DFT results

[r2SCAN+rVV10] Cs2H4Pd (P42/mnm): max. Brillouin FOM (n⁷p²/ρv) = 278.6 10⁻⁹ m² s/kg, pressure coefficient of the mean refractive index = 39.29 10⁻³ per GPa, max. stress optical coefficient (SOC) = 15.7 per TPa, maximum acousto-optic figure of merit M_2 for longitudinal waves = 35.77 10⁻¹⁵ s³/kg
[r2SCAN+rVV10] demicheleite-(Cl) (bismuth sulfide chloride) (remark: without LO-TO splitting): top zone-centre optical mode = 304 cm-1
[r2SCAN] CuLi2O4Ta (P21/c): net magnetic moment μ = 0.00 μ_B/atom
[r2SCAN] AuSr (Cmcm): V/N = 29.5 A^3/atom; vs experiment: AuSr (P21/m): volume 29.10 Å³/atom (diffraction)
[r2SCAN+rVV10] NaSnCl3 (sodium tin trichloride) (R3c): formation enthalpy = -1.56 eV/atom
[HSE06] Bi2K2SrZn (I-4m2): net magnetic moment μ = 0.00 μ_B/atom
[r2SCAN+rVV10] Al2InRbTe5 (Cm): density = 4.59 g/cm^3, atomization energy per atom = 3.26 eV/atom
[GW (G₀W₀@r2SCAN)] β-zirconium nitride chloride: theoretical VBM–CBM gap = 2.95 eV; vs experiment: band gap 3.0 eV
[r2SCAN] Ca3In10Sb2Te (P4/mmm): density = 6.02 g/cm^3, atomization energy per atom = 2.82 eV/atom, Fermi-level density of states = 0.47 per eV per atom
[r2SCAN] Ag2GaHo (F-43m) (remark: 4f levels left out): theoretical VBM–CBM gap = 0.00 eV
[r2SCAN+rVV10 with independent particles and HSE06's gap] BaAg2GeSe4 (I222): IPA optical dielectric constant = 6.98, polarization anisotropy of the absorption onset = 0.51 eV, maximum theoretical power conversion efficiency (PCE) of a solar absorber layer 30 nm thick = 1.9 %, absorption coefficient at 589 nm = 0.73 per μm
[r2SCAN+rVV10 with independent particles and HSE06's gap, where absorption reaches 1 per μm] CdCl12Y4 (C2/m) (remark: by direct transitions alone, 0.88 eV above the indirect gap): photon energy at α = 1 × 10⁴ cm⁻¹ = 2.01 eV